ordered ZnSe0.2Te0.8 (R3m), (11-20)-oriented surface, 8.5 Å slab | HSE | calculated smallest direct gap 2.675 eV
zinc-blende boron monophosphide, (1 1 0)-oriented surface, 11.3 Å slab | PBEsol+D3(BJ) (remark: doubtful: the gap is so narrow that the bands may be crossed or inverted) | calculated smallest direct gap 1.034 eV; vs observed: BP (F-43m): smallest direct gap = 4.25 eV (film, photo- and electroreflectance)
ordered ZnS0.5Se0.5 (Pmc2_1), (0 1 0)-oriented surface, 20.5 Å slab | HSE06@PBE | calculated smallest direct gap 2.582 eV
InScYN3 (I4mm), (1 1 0)-oriented surface, 7.0 Å slab | HSE | calculated smallest direct gap 1.780 eV
scheelite-type zirconium orthogermanate, (0 0 1)-oriented surface, 10.5 Å slab | HSE06@PBE | calculated smallest direct gap 5.839 eV
SiO2 (silicon(IV) oxide), thin film exposing the (10-10) face, thickness ~7 Å, Se replacing the outermost O atoms | r2SCAN+D3(BJ) | calculated smallest direct gap 1.862 eV
AlN (Fm-3m) | PBE0@PBE | calculated smallest direct gap 7.771 eV; vs observed: AlN (F-43m): smallest direct gap = 5.93 eV (film, spectroscopic ellipsometry)
SnHfO4 (P2_1/c), (0 0 1)-oriented surface, 5.4 Å slab | PBE0@PBE | calculated smallest direct gap 4.788 eV
GeAsSe (Pnna), 2D slab, 1-layer-thick film | HSE06@PBE | calculated smallest direct gap 2.781 eV
4H-carbon, (0001)-oriented surface, 8.3 Å slab, dangling bonds saturated with H | HSEsol | calculated smallest direct gap 3.424 eV; vs observed: bulk C (diamond, Fd-3m): smallest direct gap = 7.12 eV (single crystal, 133 K, reflectance)
ordered Sn0.5Ge0.5O2 (P2_1/c), (0 1 0)-oriented surface, 4.7 Å slab | GGA-PBEsol | calculated smallest direct gap 1.840 eV
SnSrS3 (Pnma), (0 1 0)-oriented surface, 5.8 Å slab | GGA-PBEsol | calculated smallest direct gap 1.585 eV